beta-gallium sesquiselenide, +3% equibiaxial strain in (010) / DFT-LDA / V/N: 25 Å3/atom; vs experiment: unstrained Ga2Se3 (Cc): volume 24.56 Å³/atom (diffraction)
A15 niobium-three-tin, -0.8% [001] uniaxial strain / MACE-MPA-0 (machine-learned potential) / V/N: 19 Å3/atom; vs experiment: unstrained Nb3Sn (Pm-3n): volume 18.49 Å³/atom (diffraction)
BaO3 in Aea2, at 10 GPa / optB88-vdW / V/N: 15 Å3/atom
Co<sub>3</sub>MnSe<sub>4</sub> in P-43m / hybrid DFT (HSE06) (remark: doubtful) / V/N: 24 Å3/atom
ZnRh<sub>2</sub>Ti in Pmmm / hybrid DFT (HSE06) / V/N: 14 Å3/atom
NbTiLu<sub>2</sub>Ge<sub>2</sub> in P-4m2 / PET-OMat-S (machine-learned potential) / V/N: 20 Å3/atom
SnV<sub>3</sub> in P4/mmm / BEEF-vdW / V/N: 15 Å3/atom; vs experiment: SnV3 (Pm-3n): volume 15.44 Å³/atom (diffraction)
Zn<sub>3</sub>AuPd<sub>2</sub> in P4/mmm, pressure: 10 GPa / AM05 / V/N: 13 Å3/atom
FeTi<sub>5</sub> in P4/mmm / AM05 / V/N: 15 Å3/atom
Nb<sub>4</sub>WTa in Cmmm / DFT (PBEsol) / V/N: 17 Å3/atom
ZrTa<sub>3</sub>C<sub>4</sub> in P-6m2 / PET-MAD-S 1.6 (machine-learned potential) / V/N: 12 Å3/atom
GaYSc<sub>6</sub>O<sub>12</sub> in R-3 / MACE-MPA-0 (machine-learned potential) / V/N: 12 Å3/atom